Simulation summary

compound & space group & case & method & cell volume per atom [A^3/atom] & experiment \\
\hline
C15 NbCr₂ & Fd-3m & - & HISS & 13.4 & volume = 14.13 Å³/atom (diffraction) \\
Pb3SSe2 & P-3m1 & - & PET-OMAD-S (machine-learned potential) & 27.5 & - \\
ZrAu & P4/nmm & - & DFT-LDA & 18.9 & - \\
Ti₂TaW₃ & Cmmm & - & r2SCAN meta-GGA & 16.2 & - \\
ScTi₂N₂ & Immm & - & MACE-MPA-0 (machine-learned potential) & 12.4 & - \\
RbBaCO3F & P-6m2 & - & r2SCAN meta-GGA & 19.1 & - \\
Sr₃CaSO₃ & Amm2 & - & DFT (PBEsol) & 18.3 & - \\
RbMg₃ZnPAs₂ & Pmm2 & - & mBEEF & 24.6 & - \\
Hf₅Cd & P4/mmm & - & r2SCAN meta-GGA & 22.0 & - \\
Ta₅W & P-3m1 & 4 GPa & DFT-LDA & 16.4 & - \\
Ba₂ZrSnN₄ & I-4 & - & r2SCAN meta-GGA & 19.2 & - \\
GaIn4P2As3 & Imm2 & - & r2SCAN meta-GGA & 26.2 & - \\
CaB2ZrS3O3 & P1 & - & DFT (PBEsol) & 14.9 & - \\
InB₄N₅ & I-4m2 & - & DFT-LDA & 7.2 & - \\
CaO & P6₃/mmc & - & PET-OMAD-S (machine-learned potential) & 16.1 & CaO (Fm-3m): volume = 13.92 Å³/atom (300 K, diffraction) \\
D022 Pd₃In & - & - & PET-OMat-S (machine-learned potential) & 16.4 & - \\
BaZn₂AlSi & Fmm2 & - & vdW-DF3-opt2 & 21.2 & - \\
NbIrCo₄ & F-43m & - & PET-OMat-S (machine-learned potential) & 12.4 & - \\
Ga₃B₂As₅ & Imm2 & - & DFT (PBEsol) & 18.6 & - \\
Sn₃S₂Se₄ & P-3m1 & +4.5% equibiaxial strain in (0001) & r²SCAN+rVV10 & 26.2 & - \\
MnCrAl & P4/nmm & - & DFT (PBEsol) & 11.7 & - \\
Fr₂LuInI₆ & Fm-3m & - & r2SCAN meta-GGA & 49.7 & - \\
Sr₂AlNbO₆ & Fm-3m & +3% equibiaxial strain in (111) & r2SCAN meta-GGA & 12.3 & - \\
Ta₂Si & I4/mcm & - & DFT-LDA & 15.5 & - \\
PdTe₂ & P-3m1 & - & r²SCAN+rVV10 & 24.6 & volume = 23.90 Å³/atom (113 K, diffraction) \\
ordered MgSn₀.₅Ge₀.₅O₃ & R3 & - & r2SCAN meta-GGA & 10.5 & - \\
Rh₂In₃Sn & Fmm2 & - & HSE06 hybrid DFT & 19.7 & - \\
LaAgTe₂ & P-42₁m & - & HSE06 hybrid DFT & 33.6 & - \\
V₂Pt₃Pd & Pmm2 & - & HSE12 & 14.1 & - \\
Ti3C2N & P-3m1 & +1.6% uniaxial strain along [1-100] & DFT (PBEsol) & 9.8 & - \\
Cs₂Na₂HfTe₄ & C222 & - & DFT (PBEsol) & 42.4 & - \\
Cu2Si2S3O3 & Pmm2 & - & rVV10 & 16.6 & - \\